Task: estimate the DFT (PBEsol) result for the yttrium rhodium silicide YRhSi<sub>3</sub> (space group I4mm).
Answer: net magnetization 0.0 μB per atom

Task: estimate the r2SCAN meta-GGA result for Ba4Pd3ZnP4 (space group R3).
Answer: computed electronic band gap 0.0 eV

Q: What does DFT (PBEsol) give for TiReTc intermetallic (space group Cmcm)?
A: The net magnetization is 0.0 μB per atom.

Q: What does r2SCAN+rVV10 give for the praseodymium niobium antimonide Pr<sub>3</sub>NbSb<sub>5</sub> (space group P6<sub>3</sub>/mcm)?
A: The highest plasma frequency ω<sub>p</sub> in any direction is 3.97 eV and the ω<sub>p</sub>,max/ω<sub>p</sub>,mid is 1.8.

Q: What does r2SCAN meta-GGA give for the yttrium rhodium hydride YRh<sub>3</sub>H (space group Pm-3m)?
A: The Fermi-surface variation of the superconducting energy gap Δ calculated with r2SCAN is 171 %, the intrinsic coherence length ξ<sub>0</sub> from r²SCAN is 207 nm, the intrinsic London penetration depth is 43 nm, the r2SCAN product λ⟨ω²⟩ of EPC constant and mean square phonon frequency is 417 meV² and the logarithmic average phonon frequency ω<sub>log</sub> in r2SCAN is 21.8 meV.

Task: estimate the optB86b-vdW result for niobium dioxide chloride (space group P2<sub>1</sub>/m).
Answer: cell volume per atom 16 Å^3/atom

Task: estimate the HSE06 hybrid DFT result for ZrIrBi intermetallic (space group F-43m).
Answer: computed electronic band gap 1.0 eV

Experiment gives Li2Ge4O9 (Pca21) a volume of 11.36 Å³/atom (150 K, diffraction).
Q: What does r2SCAN meta-GGA give for Li2Ge4O9 (space group Pca21)?
A: The cell volume per atom is 11 Å^3/atom.

Q: What does r2SCAN meta-GGA give for the platinum zinc germanide PtZnGe (space group F-43m)?
A: The formation enthalpy is -0.4 eV per atom.

Q: What does r2SCAN meta-GGA give for A15 Mo<sub>3</sub>Os (space group Pm-3n)?
A: The formation enthalpy is 0.0 eV per atom.

Task: estimate the DFT (PBEsol) result for PtAu intermetallic (space group R-3m).
Answer: resistivity of a square wire of width 8 nm at 300 K 11.2 μΩ cm

Q: What does r2SCAN+rVV10 give for the cesium niobium selenide CsNbSe<sub>3</sub> (space group Cmc2<sub>1</sub>)?
A: The net magnetization is 0.0 μB per atom.

Task: estimate the r2SCAN meta-GGA result for the strontium palladium phosphide Sr<sub>2</sub>Pd<sub>4</sub>P<sub>3</sub> (space group I-4m2).
Answer: volumetric mass density 6.72 g cm⁻³, formation energy with respect to competing phases -14 meV atom⁻¹, cohesive energy 4.32 eV per atom and density of states at the Fermi level 0.36 per eV per atom

Q: What does r2SCAN, averaged at 300 K give for Ba2TaN3 (space group C2/c)?
A: The mean hole effective mass m<sub>h</sub>* is 3.26 m_0.

Q: What does r2SCAN with independent particles and HSE06's gap, at long wavelengths give for NbOBr2 (space group P-1) (gap: HSE06, wavelength: 589, thickness: 500)?
A: The long-wavelength refractive index (IPA) is 2.35 and the long-wavelength birefringence in the independent-particle approximation is 0.412.

Q: What does r2SCAN meta-GGA give for K<sub>2</sub>PdIF<sub>3</sub> (space group Amm2)?
A: The formation enthalpy is -2.0 eV per atom.

Q: What does r2SCAN, of the electrons alone give for the sodium palladium telluride Na<sub>2</sub>PdTe<sub>2</sub> (space group Cmc2<sub>1</sub>)?
A: The refractive index anisotropy (Δn) is 1.321.

Q: What does r2SCAN+rVV10 give for CsLaCdTe3 (space group Cmcm)?
A: The ε<sub>s</sub> is 11.

In the lab, RbClO4 (Pnma) shows a density of 3.014 g/cm³ (orthorhombic, single crystal).
Q: What does r2SCAN meta-GGA give for RbClO4 (space group Pnma)?
A: The volumetric mass density is 3.16 g cm⁻³, the formation energy with respect to competing phases is 26 meV atom⁻¹ and the cohesive energy is 2.97 eV per atom.

Task: estimate the HSE06, on the structure from r2SCAN, of the electrons alone, at long wavelengths result for barium chlorite (space group Imm2).
Answer: birefringence Δn calculated with HSE06 0.264 and HSE06 refractive index 1.623

Q: What does r2SCAN+rVV10 give for the lead niobium selenide PbNb<sub>6</sub>Se<sub>8</sub> (space group P-3)?
A: The cell volume per atom is 20 Å^3/atom.

Q: What does GW (G0W0@r2SCAN) give for CaBe2Sb2 (space group P-3m1)?
A: The computed electronic band gap is 1.1 eV.

Task: estimate the r2SCAN+rVV10 result for the molybdenum selenide Mo<sub>2</sub>Se (space group P4/nmm).
Answer: cell volume per atom 18 Å^3/atom

Task: estimate the linear response in PBEsol result for Pa<sub>2</sub>O<sub>2</sub>N (space group P-3m1).
Answer: electron-phonon coupling constant λ 0.32